At the PBEsol level, CsCl-type PdIn shows an atomic volume of 17.1 A^3/atom. According to PBE, Nb3VO8 (Cmmm, no. 65) has an atomic volume of 11.6 A^3/atom. At the CHGNet 0.3.0 (machine-learned potential) level, Fe7Co4Ni3 (P4/mmm, no. 123) (under uniaxial strain of -1.5% in the [001] direction) shows an atomic volume of 11.4 A^3/atom. Measurements on unstrained CsFeS2 (Immm) find a volume of 28.79 Å³/atom (diffraction). According to PBE, CsFeS2 (Immm) (+1.5% biaxial strain in the (001) plane) has an atomic volume of 30.5 A^3/atom. According to PBEsol, ordered InAs0.5Sb0.5 (P-4m2, no. 115) has an atomic volume of 31.1 A^3/atom. At the LDA level, Sr2HfTiO6 (Amm2) shows an atomic volume of 12.6 A^3/atom. At the PBE level, GaAlNAs (P3m1, no. 156) shows an atomic volume of 16.6 A^3/atom. At the PET-OMat-S (machine-learned potential) level, ordered Ge0.5Si0.5O2 (C2, no. 5) shows an atomic volume of 16.3 A^3/atom. According to EAM (force field), Ti3Mo5 (C2/m, no. 12) has an atomic volume of 16.3 A^3/atom. According to LDA, Ge2Ga2Te5 (P-3m1) has an atomic volume of 25.2 A^3/atom. At the PBEsol level, InSbNAs (R3m, no. 160) shows an atomic volume of 24.4 A^3/atom. According to rev-vdW-DF2, PbGeMo2Te6 (R3) (+1% biaxial strain in the (0001) plane) has an atomic volume of 30.0 A^3/atom. According to PBEsol, ScNbMo2Fe2 (Imm2, no. 44) (under uniaxial strain of +1% in the [010] direction) has an atomic volume of 14.9 A^3/atom. At the MACE-MPA-0 (machine-learned potential) level, ordered Na3OCl0.5I0.5 (P4/mmm, no. 123) shows an atomic volume of 20.7 A^3/atom. At the PBE level, Mg3SSe2 (Imm2, no. 44) shows an atomic volume of 25.5 A^3/atom. According to PBE, AuPb2Ge2 (Aea2, no. 41) has an atomic volume of 24.8 A^3/atom.